DFT results

crystal  space group  method  energy of formation [eV/atom]  experiment
ilmenite-type LiTaO3  R-3  PBEsol  -2.72  LiTaO3 (rhombohedral, R3c): formation enthalpy = -1416 kJ/mol (powder, 298 K, oxide melt solution calorimetry with thermochemical cycle)